Calculated properties

Calculations on Na2GeO3 (Cmc21) with HSE06@PBE yield a computed E<sub>gap</sub> of 5.06 eV.
Calculations on a sheet of InSe with PBE+D4 yield a computed E<sub>gap</sub> of 1.63 eV.
With rev-vdW-DF2, we obtain for NbW<sub>2</sub>CrAs<sub>2</sub> (P4mm) a computed E<sub>gap</sub> of 0.00 eV.
With GGA-PBE, we obtain for FeSb<sub>2</sub> (Pnnm) a computed E<sub>gap</sub> of 0.00 eV. Experiment gives it a band gap of 0.03 eV (marcasite, single crystal, electrical resistivity).
With GGA-PBE, we obtain for Y2Ag2MgSn (P3m1) (2 + 2 superlattice) a computed E<sub>gap</sub> of 0.00 eV.
Calculations on BaSrMn<sub>2</sub>O<sub>6</sub> (P-6m2) (1 + 1 superlattice) with DFT-LDA yield a computed E<sub>gap</sub> of 0.00 eV.
Calculations on CaBrCl (P2/m) (1 + 1 superlattice) with PBE0@PBE yield a computed E<sub>gap</sub> of 7.16 eV.
With HSE, we obtain for an ultrathin sheet of Zn<sub>2</sub>PI a computed E<sub>gap</sub> of 2.05 eV.